DFT results

According to DFT-HSE06, Bi substituting for Sb (next to 6 Te) in GeSb4STe6 (P-3m1) (1 in 12) has a calculated widest gap near the Fermi level of 0.459 eV and a calculated gap between filled and empty levels of 0.459 eV.

At the DD-r2SCANH level, Ba2Ca2PBiO (I4mm) shows a calculated widest gap near the Fermi level of 1.231 eV and a calculated gap between filled and empty levels of 1.231 eV.

According to PBEsol0, the point defect Br(At) in Ca2SbAt (R-3m) (1-in-7 replacement) has a calculated widest gap near the Fermi level of 2.245 eV and a calculated gap between filled and empty levels of 2.245 eV.

According to DFT-HSE06, the neutral point defect S(Sn) in calcium silver tin sulfide CaAg2SnS4 (I-42m) (32-atom supercell) has a calculated widest gap near the Fermi level of 1.229 eV and a calculated gap between filled and empty levels of 1.229 eV.

At the HSE06+D3(BJ) level, Bi5SbTe9 (P3m1) shows a calculated widest gap near the Fermi level of 0.771 eV and a calculated gap between filled and empty levels of 0.771 eV.

At the DFT-PBEsol level, the neutral point defect Hf(Ti) (site 3 of 3) in hafnium titanium oxide HfTi3O8 (Cm) (36-atom supercell) shows a calculated widest gap near the Fermi level of 2.433 eV and a calculated gap between filled and empty levels of 2.433 eV.

According to DFT-HSE06, the neutral point defect O(i) in indium titanate (Cmcm) (48-atom supercell) has a calculated widest gap near the Fermi level of 4.258 eV and a calculated gap between filled and empty levels of 4.258 eV.

According to DFT-HSE06, the point defect P(Mo) in molybdenum trioxide-II (P21/m) (dopant: P, 12.5%) has a calculated widest gap near the Fermi level of 2.316 eV, a calculated gap between filled and empty levels of 2.316 eV, a net spin moment of the cell of 1 μB and a largest spin moment on one atom of 0.653 μB. In the lab, undoped MoO3 (Pnma) shows a band gap of 2.8 eV (powder, diffuse reflectance).

According to DFT-HSE06, TiGeO4 (P21212) has a calculated widest gap near the Fermi level of 3.860 eV and a calculated gap between filled and empty levels of 3.860 eV.

At the DFT-HSE06 level, the point defect Zn(Al) (next to 1 As and 3 Sb) in Al3InAsSb3 (Pm) (1-in-12 replacement) shows a calculated widest gap near the Fermi level of 0.705 eV and a calculated gap between filled and empty levels of 0.000 eV.

At the DFT-HSE06 level, InGa4As5 (I-4m2) shows a calculated widest gap near the Fermi level of 0.962 eV and a calculated gap between filled and empty levels of 0.962 eV. In experiments on Ga0.8In0.2As (alloy, F-43m), the band gap is 1.13 eV (film, 300 K, direct, epitaxial single crystal on (100) GaAs, n = 1e17 to 1e18 cm-3, electroreflectance).

At the DFT-HSE06 level, the point defect Ga(Zn) in Zn4CsP2As (P4/mmm) (1-in-16 replacement) shows a calculated widest gap near the Fermi level of 0.284 eV and a calculated gap between filled and empty levels of 0.000 eV.

According to HSEsol, the point defect Y(Lu) in cesium lutetium telluride CsLuTe2 (P63/mmc) (1-in-8 replacement) has a calculated widest gap near the Fermi level of 1.891 eV and a calculated gap between filled and empty levels of 1.891 eV.

According to DFT-HSE06, SrSiO3 (Pm-3m) has a calculated widest gap near the Fermi level of 4.693 eV and a calculated gap between filled and empty levels of 4.693 eV.

At the DFT-r2SCAN level, the point defect As(Te) in NiAs-type magnesium telluride (P63/mmc) (1-in-24 replacement) shows a calculated widest gap near the Fermi level of 1.406 eV and a calculated gap between filled and empty levels of 0.000 eV. In experiments on undoped MgTe (F-43m), the band gap is 3.5 eV (quoted in the Experimental column of Table 1).

According to HISS, the francium scandium thallium bromide Fr2ScTlBr6 (Fm-3m) has a calculated widest gap near the Fermi level of 5.064 eV and a calculated gap between filled and empty levels of 5.064 eV.